First-principles data

V2O5 [C2/m], 2D sheet, 2L by mBEEF → computed minimum direct energy gap 2.507 eV [experiment: bulk V2O5 (Pmmn): smallest direct gap 2.3 eV (powder, diffuse reflectance)]
Cu2ZnAlTe4 [Fmm2] by PBEsol → N(E) within ~0.4 eV of E_F 0.430 states/eV per atom
Sr2Pd5Au5 [Pmmm], calcium replacing strontium (Ca_Sr) (next to 6 Au and 12 Pd), 1 in every 4 substituted by r2SCAN → ΔE_sub 0.25 eV
Mg5RhAg [P4/mmm], ruthenium replacing rhodium (Ru_Rh), 1 in every 4 substituted by r2SCAN → N(E) within ~0.4 eV of E_F 0.380 states/eV per atom
Ga3BP4 [Pmm2] by PBEsol → bulk modulus B_0 98 GPa
YRu2GeP [I4mm], nickel replacing ruthenium (Ni_Ru), 1 in every 10 substituted by SG4 → N(E) within ~0.4 eV of E_F 0.421 states/eV per atom
Ba3ZrRu2O9 [P63/mmc], chlorine replacing oxygen (Cl_O) (next to 2 Ru), 1 in every 18 substituted by r2SCAN+D3(BJ)-ATM → ΔE_sub 1.84 eV
CrCoP (010) surface [Pnma], t_film = 3.5 Å by r2SCAN (remark: doubtful) → vacuum work function 4.60 eV
Mn3Ga (10-10) surface [P63/mmc], t_film = 8.8 Å by r2SCAN (remark: not the ground state; doubtful) → vacuum work function 4.57 eV
Cs3ClBr2 [P-3m1], (10-10) surface, 4.3 Å film by PBEsol+D3(BJ) (remark: doubtful: it includes the strain energy of another functional's geometry) → surface energy γ 0.31 J m-2
ZrRuPdGa [I-4m2], neutral Ru vacancy, 32-atom cell by r2SCAN-L → N(E) within ~0.4 eV of E_F 0.415 states/eV per atom
Fe7Ni2, (0001) slab, approximately 7 Å thick, {111} in cubic notation, with cobalt replacing the outermost iron by HSE06 → vacuum work function 4.09 eV
SrTiF6 [R-3m], (11-20) surface, 3.6 Å film by HSE06 → CBM depth below vacuum 3.71 eV
Ir3RhIn4 (100) surface [I4/mmm], t_film = 11.4 Å by r2SCAN+SOC → vacuum work function 4.77 eV
SrCaS4 [P4/nbm] by r2SCAN → isotropic shear modulus μ (Hill approximation) 34.74 GPa, Hill-averaged Young's modulus 86.52 GPa, elastic stiffness constant C11 96.67 GPa, elastic stiffness constant C12 60.66 GPa, elastic stiffness constant C13 23.60 GPa, elastic stiffness constant C33 103.6 GPa
BaZn2Si2 (100) surface [I4/mmm], t_film = 6.7 Å by PBEsol+D3 → computed band gap 0.00 eV
BaAuAl2Ge [I4mm], antimony replacing germanium (Sb_Ge), 1 in every 5 substituted by r2SCAN → lattice parameter a 4.501 Å, c 11.30 Å, ⟨d_NN⟩ (dopant site, 5-fold coordination) 2.915 Å, lattice volume change on a per-atom basis 1.935 %
NbW2MoS8 [P1], tantalum replacing tungsten (Ta_W) (site 1 of 2), 1 in every 6 substituted by GFN1-xTB (tight binding) → N(E) within ~0.4 eV of E_F 0.508 states/eV per atom
Au5InGe [P4/mmm], neutral boron in an interstitial position (B_i), 28 atoms/cell by r2SCAN+SOC → N(E) within ~0.4 eV of E_F 0.310 states/eV per atom
ZrHf2Se3S3 [Cm] by r2SCAN+D3(BJ) → crystallographic density D_x 6.025 g cm⁻³, average nearest-neighbor distance ⟨d_NN⟩ 2.575 Å, lattice parameter a 6.400 Å, cell parameter along the b axis 11.09 Å, c 6.069 Å, β angle of the conventional unit cell 90.68 °
Ti2Al3 [I4/mmm] by EAM (force field) (remark: doubtful: it relaxed to a cell whose proportions differ from the given one's by over 8%; without LO-TO splitting) → highest optical phonon frequency at Γ 364 cm⁻¹
CsNa3La2Ru2O12 [P-4m2] by N12 → N(E) within ~0.4 eV of E_F 0.495 states/eV per atom
TiWCo4 [P-6m2], vanadium replacing titanium, 1 in every 6 substituted by r2SCAN+rVV10 (remark: doubtful: it includes the strain energy of another functional's geometry) → ΔE_sub 0.51 eV
Na2SrSnI6 [R3] by r2SCAN → lattice parameter a 8.075 Å, c 22.06 Å
V2OH2F2 [C2/c] by HSE06 → computed band gap 2.73 eV
Pt2Zn4AlSi (11-20) surface [P-6m2], t_film = 4.2 Å by PET-OMAD-S (machine-learned potential) → surface energy γ 1.35 J m-2
kesterite Cu2ZnSnSe4, niobium replacing copper (Nb_Cu) (site 1 of 2), 1 in every 10 substituted by PBEsol (remark: doubtful: the moment doesn't fit the electron count, so bands are partly filled on this k-mesh) → net spin magnetisation per cell 0.881 Bohr magnetons, maximum site-projected spin moment 0.491 Bohr magnetons
FeCo4Ni2Pd [Pm] by PBEsol → atomic volume 11.1 Å^3/atom
V4Pt5Au (110) surface [P4/mmm], t_film = 7.6 Å by r2SCAN+SOC (remark: doubtful: it includes the strain energy of another functional's geometry) → surface energy γ 2.56 J m-2
PdGeBi [C2/m], (100) surface, 8.8 Å film by MACE-MPA-0 (machine-learned potential) → surface energy γ 0.45 J m-2
rhombohedral Mn5Al8, tantalum replacing manganese (Ta_Mn) (next to 7 Al and 5 Mn), 1 in every 10 substituted by HSE06 (remark: doubtful: it includes the strain energy of another functional's geometry) → ΔE_sub -0.77 eV
Sr2AgCu3P4 [P-4m2], neutral P vacancy (site 2 of 3), 30-atom cell, from the pure elements by r2SCAN → E_form 0.13 eV